Calculations on Ba₄GaSbO₈ [Cmmm, No. 65] with derived from G₀W₀@HSE06 yield a band gap increase from HSE06 to G0W0 of 0.91 eV.
With r2SCAN+rVV10, we obtain for CuC6H10O4N2·2H2O [P21] a formation energy from the elements of -0.6 eV atom⁻¹.
Calculations on RbLiPbO₃ [Cmcm, No. 63] with DD-r2SCANH with spin-orbit coupling yield a calculated energy band gap of 3.6 eV.
Calculations on SrCo₂H₆ (0 1 1) [Pmma, No. 51] with r²SCAN yield a surface energy per unit area of 0.7 J/m2.
Calculations on In₄Te₃ [Pnnm, No. 58] with r2SCAN+rVV10 yield a volume per atom of 32 Å³/atom. Experimentally, it has a volume of 31.62 Å³/atom (diffraction).
With r²SCAN, we obtain for BaI₂·2H₂O [C2/c, No. 15] a net magnetic moment μ of 0.0 Bohr magnetons per atom.
Calculations on Zr₄Fe₄Ge₇ [I4/mmm, No. 139] with r²SCAN yield a shear modulus of 87 GPa and an elastic modulus of 215 GPa.
Calculations on hafnon (HfSiO₄) with r2SCAN+U yield a net magnetic moment μ of 0.0 Bohr magnetons per atom.
With r²SCAN, we obtain for TiNbIr₂ [P4/mmm, No. 123] a shear modulus of 113 GPa and an elastic modulus of 295 GPa.
Calculations on NaNpO4 [Cmmm] with r²SCAN yield a mass density of 6.30 g cm⁻³, a decomposition energy (negative if stable) of 68 meV/atom and a cohesive energy (E_coh) of 5.34 eV atom⁻¹.
With r²SCAN, we obtain for Sr₃MnTiO₇ [I4mm, No. 107] a shear modulus of 94 GPa and an elastic modulus of 235 GPa.
With r²SCAN, we obtain for ZnSn(BO₃)₂ [R-3, No. 148] a shear modulus of 77 GPa and an elastic modulus of 202 GPa.
With r2SCAN+U, we obtain for KMn₃O₆ [C2/m, No. 12] a bulk modulus K of 65 GPa.
Calculations on MgAuSb [F-43m] with r²SCAN yield a mass density of 8.38 g cm⁻³, a decomposition energy (negative if stable) of -75 meV/atom, a cohesive energy (E_coh) of 3.04 eV atom⁻¹ and a DOS(EF) of 0.13 per eV per atom.
Calculations on ScCu₄Hg [F-43m, No. 216] with r²SCAN yield a mass density of 9.73 g cm⁻³, a decomposition energy (negative if stable) of -53 meV/atom, a cohesive energy (E_coh) of 3.57 eV atom⁻¹ and a DOS(EF) of 0.50 per eV per atom.
With r2SCAN, at 300 K with vibrations, we obtain for Li₃Al₂ [R-3m, No. 166] a r2SCAN volume at 300 K including vibrational effects of 16.67 Å³/atom.